Computed values

Sr3Al2O6 [I4/mmm] was studied in r2SCAN+rVV10, where its electron density-of-states effective mass equals 0.75 m_e, its valence-band DOS effective mass equals 2.18 m_e, its smallest vertical gap to the next band up among states near the conduction band edge equals 1.64 eV, its smallest principal value of the conduction-band effective mass tensor equals 0.58 m_e, its effective electron mass mn* in the direction of largest mass equals 1.46 m_e and its absolute CBM offset between spin channels equals 0.00 eV.

Within r2SCAN+rVV10, the (100) facet of MgCdSe2 [I-42d] is found to have a specific surface energy of 0.7 J m-2.

Within G0W0 from r2SCAN, before the exciton, Ag2HgGeTe2S2 [C2] is found to have a calculated G0W0 band gap without excitonic effects of 0.84 eV.

InGeSe [R-3m] was studied in r2SCAN+rVV10, where its calculated minimum direct band gap equals 0.40 eV.

Fe2Ni5Al [I4/mmm] was studied in DFT (r2SCAN), where its largest atom-resolved magnetic moment equals 2.96 μ_B, its magnetic polarization J equals 1.05 T, its absolute value of the spin polarization at EF equals 38 % and its E(lowest non-FM order) − E(FM) equals 11 meV per magnetic atom.

AlTe [P63/mmc] was studied in r2SCAN+rVV10, where its formation energy per atom equals -0.4 eV/atom.

Pb7CuTi8O24 [P4mm] was studied in DFT (r2SCAN), where its bulk modulus equals 71 GPa.

As measured, CsNaS (P4/nmm) has a volume of 30.43 Å³/atom (diffraction). CsNaS [P4/nmm] was studied in DFT (r2SCAN), where its mean atomic volume equals 30 Å³/atom.